Calculated properties

| crystal | space group | method | cell volume per atom [Å³/atom] | experiment |
|---|---|---|---|---|
| ZrCaN$_{2}$ | R$\bar{3}$m, No. 166 | PET-OMAD-S (machine-learned potential) | 13 | - |
| WO2Br2 | P4/mmm | r²SCAN | 25 | - |
| IrCo5Ni | Cmmm | MACE-MPA-0 (machine-learned potential) | 12 | - |
| bismuth oxyselenide | I4/mmm, No. 139 | LAK | 20 | volume = 18.49 Å³/atom (diffraction) |